Computed values

compound & space group & theory & calculated Eg [eV] & measured \\
\hline
CFKMnO3 & P-6c2 & HSE06 & 5.31 & - \\
PdTe (palladium monotelluride) & R3m & HSE06 & 0.00 & PdTe (P63/mmc): band gap = 0 eV (a metal, no gap) \\
CoCrCs2S4 & Fddd & r2SCAN+rVV10 & 0.16 & - \\
Co2Pt5Rh5 & C2/m & r²SCAN & 0.00 & - \\
Cm6WO12 & R-3 & HSE06 & 3.36 & - \\
F7LaZr & P2_1 & HSE06 & 8.59 & - \\
Ge2LiO6Y & C2/c & HSE06 & 5.59 & - \\
NZr2 & P-3m1 & HSE06 & 0.00 & - \\
Ag4TeSe2 & P1 & HSE06 & 0.86 & - \\
UB2O6 (uranyl metaborate) & C2/c & HSE06 & 4.77 & - \\
Br3CsIn & P-1 & HSE06 & 3.67 & - \\
Cs2LiYbI6 & Fm-3m & r2SCAN+rVV10 & 0.00 & - \\
CeOF (cerium(III) oxyfluoride) & R-3m & HSE06 & 3.41 & - \\
FeGaRuV & F-43m & HSE06 & 0.00 & - \\
F2OTe & P2_1 & r2SCAN+rVV10 & 4.77 & - \\
Al6Rh & Cmcm & r²SCAN & 0.00 & - \\